Computed values

Within r²SCAN, NbO10Ta2V in Pm is found to have a shortest distance from O to its first shell of neighbours of 1.601 Å and a longest distance from O to its first shell of neighbours of 2.211 Å.
Measurements on unstrained Fe0.5Ni0.5 (alloy, Fm-3m) find a saturation moment per atom of 1.65 μB (magnetisation). NiFe in R-3m (-1.6% biaxial strain in the (0001) plane) was studied in GGA-PBE, where its magnetic moment equals 1.57 μB per atom.
HfPtSi in Pnma was studied in GGA-PBEsol, where its bulk modulus equals 207 GPa.
HfSi in Cmmm was studied in GGA-PBEsol, where its lowest optical phonon at the zone centre (negative if imaginary) equals 94.29 cm⁻¹.
Measurements on unstrained CrTe (B8_1 (NiAs type), P63/mmc) find a band gap of 0 eV (metallic, no gap). Within GGA-PBE, NiAs-type CrTe in P63/mmc (+5.4% shear strain between [1-100] and [0001]) is found to have a theoretical band gap of 0.00 eV.
Y4Sc2InBN8 in Pm was studied in PET-OMat-S (machine-learned potential), where its lowest optical phonon at the zone centre (negative if imaginary) equals 60.71 cm⁻¹.
MgO2Zn in P3m1 (-1.5% (0001) biaxial strain) was studied in SevenNet-0 (machine-learned potential), where its energy relative to the unstrained cell equals 3.641 meV/atom and its mean in-plane stress, positive in tension equals -3.215 GPa.
S3SeSn2 in P3m1 (+1% (0001) biaxial strain) was studied in PBE+D3(BJ), where its lattice constant a equals 3.746 Å, its lattice constant c equals 11.66 Å, its density equals 4.834 g/cm³, its mean distance to the nearest neighbour equals 2.622 Å, its shortest distance from Sn to its first shell of neighbours equals 2.602 Å and its longest distance from Sn to its first shell of neighbours equals 2.698 Å.
Within AM05, Cr2MoO9 in P4/mmm (at 5 GPa) is found to have a theoretical band gap of 0.00 eV.
MoO12W3 in Pmm2 was studied in r²SCAN, where its formation energy equals -2.24 eV per atom.
Within B3LYP, GaAlN2 in P3m1 is found to have a theoretical band gap of 4.51 eV.
PPdTe in Cm was studied in MACE-MPA-0 (machine-learned potential) (remark: doubtful: it relaxed to a cell whose proportions differ from the given one's by over 8%), where its bulk modulus equals 74 GPa.
InN4Sc2Y in I-4m2 was studied in PET-OMat-S (machine-learned potential) (remark: without LO-TO splitting), where its highest zone-center phonon equals 495 cm⁻¹.
Within WC, AgF6Pb in P-1 (remark: doubtful: it relaxed to a cell whose proportions differ from the given one's by over 8%) is found to have a volume of 14.6 Å³ per atom.
Within PET-OMAD-S (machine-learned potential), Si5C4Ge in Cm (+2.4% biaxial strain in the (001) plane, other dimensions held) is found to have an energy relative to the unstrained cell of 17.01 meV/atom and a mean in-plane stress, positive in tension of 9.074 GPa.
Within HSE06@PBE, Ge5SiN8 in R-3m (-3.6% uniaxial strain along [1-100], other dimensions held) is found to have a theoretical band gap of 3.18 eV.
Within rigid-ion Morse (force field), Ba3O9Sn2Zr in Cmmm is found to have a shear modulus (Hill average) of 96.00 GPa, a Young's modulus (Hill average) of 240.5 GPa, a Poisson's ratio (Hill average) of 0.253, a longitudinal speed of sound in a polycrystal of 6.505 km/s, a transverse speed of sound in a polycrystal of 3.743 km/s and an elastic Debye temperature of 509.9 K.
Within GGA-PBE, Ge5Si4Sn in Imm2 is found to have a longest distance from Si to its first shell of neighbours of 2.452 Å.
MgCrPBr in Pmm2 (+4.5% shear strain between [010] and [001]) was studied in PET-OMat-S (machine-learned potential), where its energy relative to the unstrained cell equals 2.198 meV/atom and its shear stress equals 0.608 GPa.
Within PET-OMat-S (machine-learned potential), Mn2NdSi2 in I4/mmm (uniaxial [001] strain of -1%) is found to have an energy relative to the unstrained cell of 0.608 meV/atom and a uniaxial stress, positive in tension of -1.234 GPa.
Li2P3 in C2/m was studied in SevenNet-l3i5 (machine-learned potential), where its volume equals 19.0 Å³ per atom.
A 2D form of MoS4W (both in-plane lattice constants changed by +1%) was studied in Stillinger-Weber (force field), where its energy relative to the unstrained cell equals 2.487 meV/atom and its mean in-plane stress, positive in tension equals 1.379 N/m.
Within rSCAN, PbSi2 in C2/m is found to have a density of states at the Fermi level of 0.041 states/eV per atom.
HgSeTe2Zn2 in P3m1 (under biaxial strain of -3.6% in the (0001) plane, other dimensions fixed) was studied in PET-OMat-S (machine-learned potential), where its lowest optical phonon at the zone centre (negative if imaginary) equals 17.01 cm⁻¹.
Within MACE-MPA-0 (machine-learned potential), AlGaIn2O6 in P-6m2 (+1% (0001) biaxial strain) is found to have an energy relative to the unstrained cell of 2.047 meV/atom and a mean in-plane stress, positive in tension of 2.770 GPa.
Within HSE, HfTi3O8 in C222 (-3% biaxial strain in the (001) plane, other dimensions held) is found to have a theoretical smallest direct gap of 3.785 eV.
Ta2TiN3 in P-6 was studied in GGA-PBEsol, where its formation energy equals -1.49 eV per atom.
Measurements on O2Si (P42/mnm) find an optical gap of 8.75 eV (single crystal, 290 K, optical absorption threshold). quartz (O2Si) in P3221 was studied in HSE06@PBE, where its theoretical smallest direct gap equals 8.095 eV.
Within GGA-PBEsol, Mg3S5Zn2 in I4/mmm (remark: without LO-TO splitting) is found to have a highest zone-center phonon of 328 cm⁻¹.
GeMgSe2 in P3m1 was studied in GGA-PBE (remark: doubtful: the gap is so narrow that the bands may be crossed or inverted), where its theoretical band gap equals 0.12 eV.
Hf2Se3Te in P3m1 (P3m1 ordering, 25% unlike pairs) was studied in rev-vdW-DF2, where its density of states within about 0.4 eV of the Fermi level equals 0.176 states/eV per atom.
InN8Sc7 in C2/m was studied in GGA-PBE, where its lattice constant a equals 11.12 Å, its lattice constant b equals 6.415 Å, its lattice constant c equals 5.558 Å, its density equals 4.814 g/cm³, its mean distance to the nearest neighbour equals 2.235 Å and its β of the conventional cell equals 109.5 °.